{"compound": "SnCuO2", "space_group": "P4mm", "system": "Cd substituting for Cu, 1 in 8", "method": "PET-OMAD-S (machine-learned potential)", "remark": "doubtful: it includes the strain energy of another functional's geometry", "substitution energy [eV]": -0.88}
{"compound": "orthorhombic Ni3Sn2", "method": "PBE", "lattice constant a [Å]": 7.169, "lattice constant b [Å]": 5.227, "lattice constant c [Å]": 8.203, "density [g/cm³]": 8.936, "mean distance to the nearest neighbour [Å]": 2.549, "shortest distance between two atoms [Å]": 2.509, "experiment": "a = 7.121, b = 5.193, c = 8.145 Å (powder XRD, on the paper's own axes)"}
{"compound": "CoPtSi2", "space_group": "Pmc21", "system": "(010) surface, 11.8 Å film", "method": "LDA", "work function [eV]": 4.77}
{"compound": "tetragonal YOF", "method": "HSE06@PBE", "computed band gap [eV]": 6.67, "experiment": "YOF (R-3m): band gap 7.2 eV (powder)"}